Computed values

K₂WO₄ (potassium tungstate) (C2/m) was studied in r2SCAN, where its average volume per atom equals 18 Å³/atom. As measured, it has a volume of 18.36 Å³/atom (diffraction).
SnTiBa₂O₆ (Fm3̄m) was studied in HSE06, where its calculated E_gap equals 4.8 eV.
The (112̄0) facet of LaLuO₃ (lanthanum lutetium oxide) (P3m1) (7.5-Å-thick slab) was studied in HSE06@PBE, where its ionization potential equals 5.5 eV.
Within r2SCAN, PbSO3 (P21/m) is found to have a lattice parameter a of 4.506 Å, a lattice parameter b of 5.341 Å, a cell parameter along the c axis of 6.353 Å, a mass per unit volume of 6.490 g/cm³, an average nearest-neighbor distance of 1.742 Å and a lattice parameter β (conventional cell) of 106.0 degrees. Experiment gives it a = 4.505, b = 5.333, c = 6.405 Å (X-ray diffraction, on the paper's own axes) and a density of 6.37 g/cm³ (scotlandite, measured specific gravity).